Computed values

BEEF-vdW predicts that the (010) surface of BaMgF4 (Cmc21) (14.6 Å film) (remark: doubtful: it includes the strain energy of another functional's geometry) has a surface energy σ of 0.39 J/m². PET-MAD-S 1.6 (machine-learned potential) predicts that neutral antisite Ti on the Ru sublattice (next to 1 Nb and 7 Ti) in Ti5NbRu6 (#71) (24-atom supercell, referenced to the pure elements) has a defect formation energy of 1.46 eV. HSE predicts that a Pd-for-Si substitution in Ti3SiO8 (#10) (site fraction 1/4) has a calculated widest gap in the density of states around E_F of 2.772 eV and a calculated E_LUMO − E_HOMO of 2.772 eV. HSE predicts that Ru3CoAl4 (#123) has a N(E) within ~0.4 eV of E_F of 0.474 states/eV per atom. PET-OMat-S+D3(BJ) (machine-learned potential) predicts that vacancy-ordered double perovskite rubidium hexachlorotitanate(IV) (#225) has a V/N of 27.3 Å³/atom. Measurements on Rb2TiCl6 (Fm-3m) find a volume of 27.13 Å³/atom (diffraction). r²SCAN gives the Sc3Pd2Zn (110) surface (#123) (slab thickness = 7.0 Å) a work function φ of 3.65 eV. r²SCAN gives Sn substituting for Al (5-fold site) in BaZnAl3 (I4mm) (1 in 15) a substitutional energy of -0.44 eV. HSE gives a neutral Mo-site vacancy in MoNi3 (#223) (32-site supercell, μ_Ni at the Ni-rich limit) (remark: doubtful: it includes the strain energy of another functional's geometry) a defect formation energy of 3.09 eV.